compound; space group; case; method; remark; result; experimental value
Sb₂Te₂S; R3m; -; rev-vdW-DF2; -; theoretical band gap 0.19 eV; -
Pd-Au-Cu-Sn compound PdAu₄Cu₃Sn₄; C2/m; uniaxially strained by -1.2% along [001]; DFT-LDA; -; "density of states within about 0.4 eV of the Fermi level 0.319 states/eV per atom; energy relative to the unstrained cell 0.850 meV/atom; uniaxial stress, positive in tension -1.414 GPa"; -
SrHgCl₃ (strontium mercury chloride); R3c; -; PET-MAD-S 1.6 (machine-learned potential); -; volume 31.5 Å³/atom; -
SbGaN₂; P3m1; -; SevenNet-0 (machine-learned potential); -; energy of formation 0.15 eV/atom; -
Ir-Cu-Al compound IrCu₃Al₈; C222; (001) in-plane biaxial strain of +2%; DFT (PBE); -; volume 15.5 Å³/atom; -
15R-ZnS; -; [1-100], [0001] shear strain component = +2.25%; PET-OMat-S (machine-learned potential); -; "energy relative to the unstrained cell 0.985 meV/atom; shear stress 0.685 GPa"; -
Al₄Hf₃C₆ (aluminum hafnium carbide); R-3m; (0001) in-plane biaxial strain of -0.75%; PET-OMAD-S (machine-learned potential); -; "energy relative to the unstrained cell 1.951 meV/atom; mean in-plane stress, positive in tension -3.535 GPa"; -
Pb₂HfSnO₆ (lead hafnium tin oxide); P4mm; -; r2SCAN meta-GGA; doubtful: it includes the strain energy of another functional's geometry; energy of formation -2.23 eV/atom; -
Bi₂O₂Se; I4/mmm; -; PET-MAD-S 1.6 (machine-learned potential); -; volume 18.6 Å³/atom; volume = 18.49 Å³/atom (diffraction)
CsAsBr₄; Cmmm; -; DFT (PBEsol); doubtful; mean electron mass 0.58 m_e; -
Hf-Fe compound HfFe₃; R-3m; -; r2SCAN meta-GGA; -; volume 14.1 Å³/atom; -
Sn₂ZrS₃Se₃; P3m1; -; PBE+D3(BJ); -; theoretical band gap 0.44 eV; -
PbFCl-type BiOBr; -; -; optB88-vdW; without LO-TO splitting; top optical phonon 410 cm-1; -
HfMoC; P3m1; -; SevenNet-l3i5 (machine-learned potential); without LO-TO splitting; top optical phonon 555 cm-1; -
high quartz (SiO₂); -; (10-10) in-plane biaxial strain of -1%; DFT (PBEsol); -; "energy relative to the unstrained cell 1.988 meV/atom; mean in-plane stress, positive in tension -2.073 GPa"; -
K3VO4; I-42m; -; DFT (PBEsol); -; volume 19.8 Å³/atom; volume = 17.82 Å³/atom (diffraction)
α-cristobalite GeO2; P41212; -; DFT (PBEsol); -; energy of formation -1.70 eV/atom; GeO2 (phase not stated): formation enthalpy = -580 kJ/mol (298 K)
Ba2Hf7O16; R-3; -; HSE06@PBE; -; theoretical smallest direct gap 6.102 eV; -
Cs₂PbSnBr₆ (cesium lead tin bromide); P4/mmm; uniaxially strained by +3.6% along [100]; PBE0; -; theoretical band gap 2.41 eV; -
GePtF₆; R-3m; -; DFT (PBE); doubtful; hole mass (harmonic mean over directions) 2.629 m_e; -
α-Si₃N₄; -; -; DFT (PBE); -; mean electron mass 0.70 m_e; Si3N4 (amorphous): electron mass = 0.5 m_e (film, approximate value)
Cu7GeSi; P3m1; -; PET-OMat-S (machine-learned potential); without LO-TO splitting; top optical phonon 270 cm-1; -
ordered In₁.₅Ga₀.₅O₃; R-3; R-3-type order, 50% pairs of dissimilar atoms; DFT (PBEsol); -; energy of formation -1.71 eV/atom; -
In2GaP3; P3m1; on the lattice of In2GaAs3; HSEsol; -; theoretical band gap 0.68 eV; -